Calculated properties

At the r2SCAN+rVV10 level, C7H9NO4S [P-1] shows a pressure coefficient of the band gap dE_g/dP of -169 meV/GPa, a computed slope of E<sub>g</sub> versus the natural logarithm of volume of 3.13 eV, a computed a<sub>V</sub> (lowest direct gap) of 2.86 eV and a bulk modulus of 18.5 GPa.

At the r2SCAN+U level, Sr<sub>2</sub>MnTiO<sub>6</sub> [Fm-3m, #225] shows a pressure coefficient of the band gap dE_g/dP of 35.4 meV/GPa, a computed slope of E<sub>g</sub> versus the natural logarithm of volume of -6.70 eV, a computed a<sub>V</sub> (lowest direct gap) of -6.70 eV, a fractional change in magnetic moment per fractional change in volume of 0.48 and a bulk modulus of 189 GPa.

At the r2SCAN+rVV10 level, C<sub>22</sub>H<sub>26</sub>Cd<sub>2</sub>N<sub>8</sub>O<sub>18</sub> [P-1, #2] shows a pressure coefficient of the band gap dE_g/dP of -79.3 meV/GPa, a computed slope of E<sub>g</sub> versus the natural logarithm of volume of 1.54 eV, a computed a<sub>V</sub> (lowest direct gap) of 1.43 eV and a bulk modulus of 19.4 GPa.

At the r2SCAN+U level, SrLaMnTaO<sub>6</sub> [Pc, #7] shows a pressure coefficient of the band gap dE_g/dP of -49.3 meV/GPa, a computed slope of E<sub>g</sub> versus the natural logarithm of volume of 7.34 eV, a computed a<sub>V</sub> (lowest direct gap) of 7.40 eV, a fractional change in magnetic moment per fractional change in volume of 0.08 and a bulk modulus of 149 GPa.

According to r2SCAN+rVV10, ScCl<sub>3</sub> [R-3, #148] has a pressure coefficient of the band gap dE_g/dP of -173 meV/GPa, a computed slope of E<sub>g</sub> versus the natural logarithm of volume of 2.71 eV, a computed a<sub>V</sub> (lowest direct gap) of 1.16 eV and a bulk modulus of 15.7 GPa.

According to r2SCAN+rVV10, o-SiP<sub>2</sub> [Pnma, #62] has a pressure coefficient of the band gap dE_g/dP of -90.0 meV/GPa, a computed slope of E<sub>g</sub> versus the natural logarithm of volume of 2.35 eV, a computed a<sub>V</sub> (lowest direct gap) of 1.45 eV and a bulk modulus of 26.1 GPa. In the lab, SiP2 (phase not stated) shows a bulk modulus of 128.4 GPa (298 K).

At the r2SCAN+rVV10 level, Ra<sub>2</sub>Ca<sub>2</sub>Bi<sub>2</sub>O [I4/mmm, #139] shows a pressure coefficient of the band gap dE_g/dP of -67.7 meV/GPa, a computed slope of E<sub>g</sub> versus the natural logarithm of volume of 2.62 eV, a computed a<sub>V</sub> (lowest direct gap) of 2.62 eV and a bulk modulus of 38.7 GPa.

At the r2SCAN level, Ba5SrO6 [C2/m] shows a pressure coefficient of the band gap dE_g/dP of -38.1 meV/GPa, a computed slope of E<sub>g</sub> versus the natural logarithm of volume of 2.96 eV, a computed a<sub>V</sub> (lowest direct gap) of 2.96 eV and a bulk modulus of 77.6 GPa.

At the r2SCAN+U level, NaVSi2O6 [C2/c] shows a pressure coefficient of the band gap dE_g/dP of 4.7 meV/GPa, a computed slope of E<sub>g</sub> versus the natural logarithm of volume of -0.58 eV, a computed a<sub>V</sub> (lowest direct gap) of -0.55 eV, a fractional change in magnetic moment per fractional change in volume of 0.15 and a bulk modulus of 123 GPa. Experimentally, it has a bulk modulus of 114.7 GPa (single crystal, single-crystal XRD in diamond-anvil cell to 11 GPa).

At the r2SCAN level, Mg<sub>2</sub>SbO<sub>2</sub>(AsO<sub>4</sub>) [Cmcm, #63] shows a pressure coefficient of the band gap dE_g/dP of 15.4 meV/GPa, a computed slope of E<sub>g</sub> versus the natural logarithm of volume of -1.30 eV, a computed a<sub>V</sub> (lowest direct gap) of -1.37 eV and a bulk modulus of 84.4 GPa.

At the r2SCAN level, Na<sub>3</sub>POS<sub>3</sub> [Cmc2<sub>1</sub>, #36] shows a pressure coefficient of the band gap dE_g/dP of 80.2 meV/GPa, a computed slope of E<sub>g</sub> versus the natural logarithm of volume of -2.40 eV, a computed a<sub>V</sub> (lowest direct gap) of -2.40 eV and a bulk modulus of 30.0 GPa.

At the r2SCAN+U level, Ca<sub>2</sub>FeIrO<sub>6</sub> double perovskite shows a pressure coefficient of the band gap dE_g/dP of -5.0 meV/GPa, a computed slope of E<sub>g</sub> versus the natural logarithm of volume of 0.87 eV, a computed a<sub>V</sub> (lowest direct gap) of 1.06 eV, a fractional change in magnetic moment per fractional change in volume of 0.22 and a bulk modulus of 176 GPa.

At the r2SCAN level, Hf2FePtBi2 [I-42d] shows a pressure coefficient of the band gap dE_g/dP of 55.4 meV/GPa, a computed slope of E<sub>g</sub> versus the natural logarithm of volume of -7.49 eV, a computed a<sub>V</sub> (lowest direct gap) of -7.99 eV and a bulk modulus of 135 GPa.

At the r2SCAN+rVV10 level, Ba2SnAsP [P21/m] shows a pressure coefficient of the band gap dE_g/dP of 47.8 meV/GPa, a computed slope of E<sub>g</sub> versus the natural logarithm of volume of -1.62 eV, a computed a<sub>V</sub> (lowest direct gap) of -1.79 eV and a bulk modulus of 33.8 GPa.

At the r2SCAN level, CrAsS [Pca2<sub>1</sub>, #29] shows a pressure coefficient of the band gap dE_g/dP of 36.6 meV/GPa, a computed slope of E<sub>g</sub> versus the natural logarithm of volume of -3.64 eV, a fractional change in magnetic moment per fractional change in volume of 0.48 and a bulk modulus of 99.5 GPa.

According to r2SCAN, Nd<sub>3</sub>CuSnS<sub>7</sub> [P6<sub>3</sub>, #173] (remark: 4f levels left out) has a pressure coefficient of the band gap dE_g/dP of 66.7 meV/GPa, a computed slope of E<sub>g</sub> versus the natural logarithm of volume of -3.53 eV, a computed a<sub>V</sub> (lowest direct gap) of -3.54 eV and a bulk modulus of 52.9 GPa.